Calculated properties

| Crystal | Space group | System | Method | Remark | Result | experiment |
|---|---|---|---|---|---|---|
| Hg6S5Se | P3m1 | - | PW91 | - | calculated energy gap 0.0 eV | - |
| Tl3AsSe2S | Cm | uniaxial [001] strain of +1.6% | PET-OMAD-S (machine-learned potential) | - | strain energy 0.400 meV atom⁻¹; uniaxial stress σ (positive in tension) 0.285 GPa | - |
| Au4InSn | C2 | - | PBEsol | - | electronic DOS in a window of about ±0.2 eV centered on the Fermi energy 0.308 states/eV per atom | - |
| SnSiO4 | Cmmm | - | GW (G0W0@PBE) | - | calculated energy gap 4.1 eV | - |
| L12 Ni3Si | - | - | PET-OMat-S (machine-learned potential) | without LO-TO splitting | highest phonon wavenumber at q = 0 (without LO–TO splitting) 319 cm-1 | - |
| RbI | P63/mmc | at a pressure of 1 GPa | PBE | - | a-axis lattice constant 5.004 Å; cell parameter along the c axis 8.895 Å; ρ 3.656 g/cm^3; mean nearest-neighbor separation 3.646 Å; mean distance between the rubidium site and the 6 closest atoms 3.646 Å | RbI (cubic, Fm-3m) at ambient pressure: density = 3.55 g/cm³ (298 K) |
| MnVSi2 | P21 | uniaxial [010] strain of -3.6% | MACE-MPA-0 (machine-learned potential) | - | volume 12 Å^3/atom | - |
| HfTi2Mo3N6 | P3m1 | - | PET-OMAD-S (machine-learned potential) | without LO-TO splitting | highest phonon wavenumber at q = 0 (without LO–TO splitting) 601 cm-1 | - |
| GaN | P63/mmc | at a pressure of 3 GPa | GW (G0W0@PBE) | - | calculated energy gap 2.4 eV | GaN (P63mc) at ambient pressure: band gap = 3.39 eV (bulk) |
| Ga5AlP6 | Cm | - | PET-OMat-S (machine-learned potential) | - | heat of formation -0.4 eV per atom | - |
| rock-salt ScS | Fm-3m | - | PBE | - | volume 18 Å^3/atom | volume = 17.23 Å³/atom (diffraction) |
| willemite-II Si3N4 | I-43d | +2% biaxial strain parallel to (001) | PBEsol | - | strain energy 8.588 meV atom⁻¹; mean biaxial stress (tension positive) 7.215 GPa | - |
| BaSrZrSnO6 | P4/mmm | - | HSE06@PBE | doubtful: the step to a band edge, which was taken from another method's bands, may not hold here | calculated energy gap 3.7 eV | - |
| CuCo2O4 | Fd-3m | +1.6% biaxial strain in the (001) plane | PBE | - | max. atomic spin moment m_s 0.270 μ_B; strain energy 2.270 meV atom⁻¹; mean biaxial stress (tension positive) 2.635 GPa | - |
| ZrS2 | P42/nmc | - | PBE | - | volume 21 Å^3/atom | - |
| Bi2ScAlO6 | P4/mmm | - | revTPSS | - | m_e* 0.16 m_e | - |
| A15 Ti3Ir | Pm-3n | -2.4% uniaxial strain along [111] | PW91 | - | electronic DOS in a window of about ±0.2 eV centered on the Fermi energy 1.316 states/eV per atom | - |
| MoGeSi | Cmcm | -1% biaxial strain parallel to (010) | r2SCAN+rVV10 | - | electronic DOS in a window of about ±0.2 eV centered on the Fermi energy 0.102 states/eV per atom | - |
| L12 NiPt3 | Pm-3m | -2.4% biaxial strain in the (110) plane | PBE | - | net magnetization 0.0 μ_B/atom | - |
| VW3Ge2Si6 | Cm | -1% biaxial strain parallel to (100) | PBEsol | - | a-axis lattice constant 7.928 Å; b 4.499 Å; cell parameter along the c axis 8.994 Å; ρ 9.486 g/cm^3; mean nearest-neighbor separation 2.575 Å; d_min(Ge–first shell) 2.576 Å | - |
| ordered Ge0.3Si0.7 | R3m | +3% biaxial strain parallel to (0001) | PBE | - | a-axis lattice constant 4.038 Å; cell parameter along the c axis 47.50 Å; ρ 3.078 g/cm^3; mean nearest-neighbor separation 2.405 Å; d_min(Si–first shell) 2.367 Å; longest center-to-vertex distance in the Si coordination polyhedron 2.460 Å | - |
| Hf3NbFe8 | P3m1 | uniaxial [0001] strain of +1.6% | SevenNet-l3i5 (machine-learned potential) | - | strain energy 2.029 meV atom⁻¹; uniaxial stress σ (positive in tension) 2.922 GPa | - |
| SnO2 | Fd-3m | - | PBEsol+D3(BJ) | - | volume 28 Å^3/atom | SnO2 (P42/mnm): volume = 11.91 Å³/atom (diffraction) |
| Sr4Co3F14 | P-62m | - | PBE+U | - | a-axis lattice constant 6.944 Å; cell parameter along the c axis 7.139 Å | - |
| SnSiSSe3 | - | sheet | r2SCAN | doubtful | E_vac − E_CBM 5.6 eV | - |
| CrNbO4 | I-4m2 | +3% biaxial strain parallel to (001) | r2SCAN | - | volume 12 Å^3/atom | - |
| Ag3CuNi2Sn2 | P-4m2 | under uniaxial strain of +1.6% in the [100] direction, other dimensions fixed | PBE | - | calculated energy gap 0.0 eV | - |
| ordered Sn0.125Ge0.875 | R3m | - | PBE | - | electronic DOS in a window of about ±0.2 eV centered on the Fermi energy 0.060 states/eV per atom | - |
| ordered Sc0.5In0.5N | R-3m | - | PET-OMat-S (machine-learned potential) | - | lowest zone-center optical phonon frequency (negative if imaginary) 131.9 cm-1 | - |
| LiCuF2 | P4/mmm | - | PBEsol+D3(BJ) | doubtful: it relaxed to a cell whose proportions differ from the given one's by over 8% | heat of formation -1.7 eV per atom | - |
| InGa3Sb2As2 | Amm2 | - | LDA | - | heat of formation -0.2 eV per atom | - |
| TaWS4 | - | nanosheet | WC | - | electronic DOS in a window of about ±0.2 eV centered on the Fermi energy 0.408 states/eV per atom | - |